We ran MACE-MPA-0 (machine-learned potential) on NiSi3P4 (space group I-42m) (at 4 GPa) and found that its lowest optical phonon at the zone centre (negative if imaginary) is 101.8 cm⁻¹.
Experiment gives unstrained FeB (Pnma) a volume of 8.23 Å³/atom (300 K, diffraction). When β-FeB (space group Pnma) (-1.2% biaxial strain in the (100) plane) is calculated with MACE-MPA-0 (machine-learned potential), the volume is 7.7 Å³ per atom.